Crystal & Symmetry & Case & Theory & Remark & Result & experiment \\
\hline
LaCuBi2 & P4/nmm & - & DFT-HSE06 & - & Hill-averaged shear modulus G$_H$ 29.28 GPa; VRH-averaged elastic modulus E 75.77 GPa; single-crystal elastic constant C11 107.4 GPa; single-crystal elastic constant C12 37.33 GPa; single-crystal elastic constant C13 49.65 GPa; single-crystal elastic constant C33 70.17 GPa & - \\
TlAgSSe & I2$_1$2$_1$2$_1$, orthorhombic & - & DFT (LDA) & - & volume 26.0 Å^3/atom & - \\
Cd$_2$SiS$_4$ & I$\bar{4}$2m, tetragonal & - & DFT-r2SCAN & - & theoretical lowest direct band-gap energy E$_{dir}$ 3.079 eV & - \\
Fe$_2$SrS$_4$ & I4/m, tetragonal & - & evGW0@r2SCAN & - & theoretical lowest direct band-gap energy E$_{dir}$ 3.708 eV & - \\
SnZnBeSiAs$_4$ & I$\bar{4}$, tetragonal & - & DFT-PBEsol & - & volume 21.7 Å^3/atom & - \\
GaAgMg$_2$Te$_4$ & I$\bar{4}$2m, tetragonal & uniaxial strain ∥ [001]: +3% & DFT-r2SCAN & - & E(ε) − E(0) 2.382 meV atom⁻¹; uniaxial stress (tension positive) 0.826 GPa & - \\
ScRbO$_2$ & R$\bar{3}$m, rhombohedral & - & LAK & doubtful & directional harmonic mean hole mass ⟨1/m$_h$*⟩⁻¹ 1.404 m0 & - \\
platinous sulfide (PtS) & P4$_2$/mmc, tetragonal & pressure: 9 GPa & DFT-r2SCAN & doubtful: two programs disagree under PBEsol & theoretical lowest direct band-gap energy E$_{dir}$ 0.837 eV & PtS (P42/mmc) at ambient pressure: band gap 0.64 eV (thermal gap) \\
BaS2 & Immm & +2.4% biaxial strain in the (010) plane & MACE-MPA-0+D3(BJ) (machine-learned potential) & - & volume 31.4 Å^3/atom & unstrained BaS2 (C2/c): volume 29.04 Å³/atom (diffraction) \\
V$_2$MgBr$_6$ & C2/m, monoclinic & - & rVV10 & not the ground state & softest optical mode frequency at q = 0 (negative if unstable) 55.80 cm⁻¹ & - \\
PtTa$_3$N & Pm$\bar{3}$m, cubic & - & DFT-PBEsol & without LO-TO splitting & maximum zone-center phonon frequency (no LO-TO splitting) 675 cm⁻¹ & - \\
AuScLa$_2$ & P4mm, tetragonal & - & DFT-PBEsol & - & volumetric mass density 8.164 g/cm^3; average nearest-neighbor distance ⟨d$_{NN}$⟩ 3.101 Å; length of lattice vector a 3.554 Å; cell length c 8.367 Å; average of the 4 shortest interatomic distances from the Au site 2.834 Å & - \\
Pb2Sb2O4BrCl & Amm2 & - & DFT-r2SCAN & - & softest optical mode frequency at q = 0 (negative if unstable) 56.50 cm⁻¹; orientationally averaged electronic relative permittivity ε$_r$,∞ 5.363; directionally averaged long-wavelength refractive index 2.316 & - \\
SrGeV$_2$O$_8$ & C2/m, monoclinic & - & DFT-HSE06 & - & theoretical lowest direct band-gap energy E$_{dir}$ 4.978 eV & - \\
half-Heusler IrTiSb & - & - & DFT-PBEsol & - & Hill-averaged shear modulus G$_H$ 67.90 GPa; VRH-averaged elastic modulus E 180.2 GPa; single-crystal elastic constant C11 254.4 GPa; single-crystal elastic constant C12 132.8 GPa; single-crystal elastic constant C44 73.11 GPa; frequency of the highest optical mode at Γ in the computed cell 281.2 cm⁻¹ & - \\
GaMn$_2$B$_6$ & R$\bar{3}$m, rhombohedral & in the Al$_2$GaB$_6$ lattice & vdW-DF-cx+SOC & - & magnetic moment 0.60 Bohr magnetons per atom & - \\
Pt$_2$PbSrBa$_2$O$_6$ & Cm, monoclinic & (010) biaxial strain, ε = -1.6% & DFT-HSE06 & - & d$_{max}$ from O to its first coordination shell 2.049 Å; out-of-plane strain ε$_⊥$ for the (010) orientation 0.715 % & - \\
AgCr2BiBr8 & I422 & - & DFT-PBEsol & not the ground state; doubtful: two programs disagree under PBEsol & maximum atom-resolved spin moment 3.546 μ_B & - \\
ordered Sc$_{0.5}$In$_{0.5}$N & P4/nmm, tetragonal & (001) biaxial strain, ε = +1.5% & TPSSh & - & theoretical lowest direct band-gap energy E$_{dir}$ 1.374 eV & - \\
Ga2AlNSb2 & Imm2 & - & DFT-r2SCAN & without LO-TO splitting & maximum zone-center phonon frequency (no LO-TO splitting) 541 cm⁻¹ & - \\
zirconium monogermanide (ZrGe) & Cmcm, orthorhombic & - & TM & - & volume 18.4 Å^3/atom & - \\
rock-salt MgSe & Fm-3m & +3% biaxial strain in the (110) plane & DFT-PBEsol & without LO-TO splitting & maximum zone-center phonon frequency (no LO-TO splitting) 179 cm⁻¹ & - \\
1T-MnSe2 & P-3m1 & +2.25% biaxial strain in the (0001) plane & MS-PBEl & - & density of states N(E) averaged over approximately E$_F$ ± 0.2 eV 0.241 states/eV per atom; mean Fermi speed 4.522 10⁵ m/s; spin polarisation in the vicinity of the Fermi level 78.71 %; maximum atom-resolved spin moment 3.362 μ_B & unstrained MnSe2 (pyrite, Pa-3): ordered moment 5 μB (for Mn) \\
AuLaO$_2$ & R$\bar{3}$m, rhombohedral & pressure: 4 GPa & vdW-DF-C09 & - & volume 18.5 Å^3/atom & - \\